Computed values

When Ta2WAl9 (Fmmm) is calculated with DFT-PBE, the theoretical density is 6.943 g cm⁻³, the mean NN distance is 2.712 Å, the lattice parameter a is 5.445 Å, the unit-cell edge length b is 8.484 Å, the cell parameter along the c axis is 16.33 Å and the W-site bond length averaged over the 12 nearest neighbours is 2.812 Å.

When CSi<sub>5</sub> (P3m1) is calculated with DFT-PBE, the theoretical density is 2.484 g cm⁻³, the mean NN distance is 2.139 Å, the lattice parameter a is 3.611 Å, the cell parameter along the c axis is 9.023 Å and the C-site bond length averaged over the 4 nearest neighbours is 2.098 Å.

When Rb4PCl (No. 187) is calculated with DFT-PBEsol, the theoretical density is 3.239 g cm⁻³, the mean NN distance is 3.334 Å, the lattice parameter a is 5.684 Å, the cell parameter along the c axis is 7.482 Å and the average distance from the Rb site to the atoms in its nearest-neighbour shell is 3.687 Å.

We ran DFT-PBEsol on AlW<sub>7</sub> (P2/m) and found that its theoretical density is 17.52 g cm⁻³, its mean NN distance is 2.705 Å, its lattice parameter a is 2.727 Å, its unit-cell edge length b is 8.879 Å, its cell parameter along the c axis is 5.231 Å and its β (conventional cell) is 100.5 degrees.

When CNbSiTa (R3m) is calculated with DFT-r2SCAN, the theoretical density is 9.227 g cm⁻³, the mean NN distance is 2.319 Å, the lattice parameter a is 3.170 Å, the cell parameter along the c axis is 19.48 Å and the Nb-site bond length averaged over the 3 nearest neighbours is 2.190 Å.

When GeNi<sub>3</sub>Pt<sub>3</sub>Si<sub>2</sub> (P-6) is calculated with DFT-PBE, the theoretical density is 12.36 g cm⁻³, the mean NN distance is 2.396 Å, the lattice parameter a is 6.284 Å, the cell parameter along the c axis is 3.498 Å and the Pt-site bond length averaged over the 11 nearest neighbours is 2.700 Å.

When BiCuTe<sub>2</sub> (Pnma) is calculated with DFT-PBEsol, the theoretical density is 7.540 g cm⁻³, the mean NN distance is 2.639 Å, the lattice parameter a is 6.946 Å, the unit-cell edge length b is 4.369 Å, the cell parameter along the c axis is 15.32 Å and the average distance from the Te site to the atoms in its nearest-neighbour shell is 2.626 Å.

We ran DFT-PBEsol on CoCu<sub>3</sub> (I4/mmm) and found that its theoretical density is 9.315 g cm⁻³, its mean NN distance is 2.494 Å, its lattice parameter a is 3.577 Å, its cell parameter along the c axis is 6.955 Å and its Co-site bond length averaged over the 12 nearest neighbours is 2.506 Å.

When ordered AlP<sub>0.25</sub>As<sub>0.5</sub>Sb<sub>0.25</sub> (Aem2) is calculated with DFT-PBEsol, the theoretical density is 3.594 g cm⁻³, the mean NN distance is 2.451 Å, the lattice parameter a is 8.138 Å, the unit-cell edge length b is 8.131 Å and the cell parameter along the c axis is 11.47 Å.

We ran DFT-PBEsol on ordered CdS<sub>0.625</sub>Se<sub>0.375</sub> (P3m1) and found that its theoretical density is 5.207 g cm⁻³, its mean NN distance is 2.543 Å, its lattice parameter a is 4.179 Å, its cell parameter along the c axis is 27.33 Å and its Cd-site bond length averaged over the 4 nearest neighbours is 2.561 Å.

When GdS (Fm-3m) ((11-20) plane strained biaxially by +1.5%) is calculated with DFT-PBEsol, the theoretical density is 7.328 g cm⁻³, the mean NN distance is 2.767 Å, the distance from gadolinium to the closest atom in its first coordination shell is 2.767 Å, the longest Gd bond length in the first coordination shell is 2.802 Å and the strain along the (11-20) plane normal is -1.044 %. In experiments on unstrained GdS (cubic, Fm-3m), the density is 7.26 g/cm³.

We ran DFT-PBEsol on ordered SrAgSi<sub>0.5</sub>Ge<sub>0.5</sub> (Pmm2) and found that its theoretical density is 5.796 g cm⁻³, its mean NN distance is 2.834 Å, its lattice parameter a is 3.879 Å, its unit-cell edge length b is 4.577 Å, its cell parameter along the c axis is 7.935 Å and its Ag-site bond length averaged over the 3 nearest neighbours is 2.644 Å.

We ran DFT-PBEsol on zinc blende GaSb (F-43m) ((001) plane strained biaxially by +1%) and found that its theoretical density is 5.511 g cm⁻³, its mean NN distance is 2.656 Å, its distance from gallium to the closest atom in its first coordination shell is 2.656 Å, its longest Ga bond length in the first coordination shell is 2.656 Å and its strain along the (001) plane normal is -0.919 %. Experiment gives unstrained GaSb (zincblende, F-43m) a density of 5.613 g/cm³.

When vacancy-ordered double perovskite Cl<sub>6</sub>Cs<sub>2</sub>Ti is calculated with DFT-PBE, the theoretical density is 2.962 g cm⁻³, the mean NN distance is 2.673 Å, the lattice parameter a is 10.57 Å and the Cs-site bond length averaged over the 12 nearest neighbours is 3.747 Å. When it is measured, the density is 3.28 g/cm³ (298 K) and a = 10.24 Å.

We ran DFT-PBE on spinel CdIn<sub>2</sub>Se<sub>4</sub> and found that its theoretical density is 5.631 g cm⁻³, its mean NN distance is 2.724 Å, its lattice parameter a is 11.58 Å and its In-site bond length averaged over the 6 nearest neighbours is 2.789 Å. As measured, CdIn2Se4 (tetragonal pseudocubic, P-42m) has a density of 5.54 g/cm³.

We ran DFT-PBE on ordered PbSi<sub>0.25</sub>Ge<sub>0.75</sub> (Pm) and found that its theoretical density is 6.896 g cm⁻³, its mean NN distance is 2.637 Å, its lattice parameter a is 7.613 Å, its unit-cell edge length b is 4.370 Å, its cell parameter along the c axis is 7.780 Å and its β (conventional cell) is 90.06 degrees.